Crystal; Symmetry; System; Theory; Result; measured
Sr2Co2O5; P4/mmm; spins ferromagnetic; PBE; atomic volume 12.6 Å³ per atom; Sr2Co2O5 (Ima2): volume 13.36 Å³/atom (diffraction)
trigonal ordered In0.5Ga0.5S0.125Se0.875; P3m1, no. 156; -; PBE+D3(BJ); E_f -0.52 eV atom⁻¹; -